Computed values

| Formula | Symmetry | Case | experimental value | Method | Average volume per atom [Å3/atom] |
|---|---|---|---|---|---|
| silver aluminum selenide | P3m1 | under biaxial strain of -1.5% in the (0001) plane | unstrained AgAlSe2 (I-42d): volume 23.83 Å³/atom (diffraction) | OFR2 | 21 |
| gold lead bismuth antimonide Au4Pb4BiSb3 | P-43m | - | - | r2SCAN | 28 |
| Br2CuF2K2 | C2/m | - | - | BEEF-vdW | 25 |
| cobalt titanium silicide Co2TiSi2 | I4/mmm | - | - | HSE06 | 12 |